Calculated properties

When BaCuScS3 (space group Cmcm) is calculated with HSE, the computed bandgap is 1.77 eV. Experimentally, BaCuScS3 (Cmcm) has an optical gap of 2.06 eV (at an unstated temperature, by diffuse reflectance, on a powder).
We ran r²SCAN on rhombohedral CuZr₂N₃ (space group R3m) and found that its computed bandgap is 1.40 eV.
We ran HSE on bonattite (CuSO₄·3H₂O) and found that its computed bandgap is 4.31 eV.
We ran r²SCAN on cubic Zn₃WO₆ (space group Pa3̄) and found that its computed bandgap is 2.98 eV.